Simulation summary

| Formula | Symmetry | System | Theory | Result | measured |
|---|---|---|---|---|---|
| Sr₂Ag₂CTe | P-6m2 | - | DFT (PBEsol) | formation enthalpy 0.03 eV per atom | - |
| Sr₃ZrTi₂O₉ | Cmmm | - | r2SCAN meta-GGA | formation enthalpy -3.52 eV per atom | - |
| Pb2Mg3As2O2 | I4/mmm | - | r2SCAN meta-GGA | volume 18.5 Å3/atom | - |
| Sc₃FeC₄ | Immm | - | optB86b-vdW | near-Fermi-level density of states (DOS, window half-width ≈ 0.2 eV) 0.380 states/eV per atom; near-EF spin polarization -10.70 %; maximum atom-resolved spin moment 0.511 μB | - |
| ordered Ge₀.₂Si₀.₈C | I-4 | - | HSE06 hybrid DFT | calculated band gap 2.35 eV | - |
| Sr₂FeTaO₆ | P4/mmm | +1.6% uniaxial strain along [100] | SevenNet-0 (machine-learned potential) | volume 13.2 Å3/atom | unstrained Sr2FeTaO6 (P21/c): volume = 12.57 Å³/atom (diffraction) |
| Al₄P₂AsSb | P-42m | -1.2% uniaxial strain along [110] | GFN1-xTB (tight binding) | frequency of the lowest Γ-point optical mode (negative values denote imaginary frequencies) 47.71 1/cm | - |
| ordered Sn₀.₅Si₂.₅C | Cm | -3% biaxial strain in the (001) plane | MACE-MPA-0 (machine-learned potential) | volume 16.0 Å3/atom | - |
| CaFeOS | Cmcm | - | DFT (PBE) | formation enthalpy -1.47 eV per atom | - |
| YInAlN₃ | P3m1 | - | DFT (PBE) | volume 12.1 Å3/atom | - |
| Pb₂FeTaO₆ | Fm-3m | - | r2SCAN meta-GGA | lattice parameter a 8.001 Å; volumetric mass density 9.691 g/cc; average nearest-neighbor distance 2.156 Å; min. Ta–1NN distance 1.984 Å; maximum first-shell bond length around tantalum 1.984 Å | - |
| FePdNi₂ | R3m | -2% uniaxial strain along [0001] | EAM (force field) | strain energy per atom 3.361 meV/atom; uniaxial stress (tension positive) -4.422 GPa | - |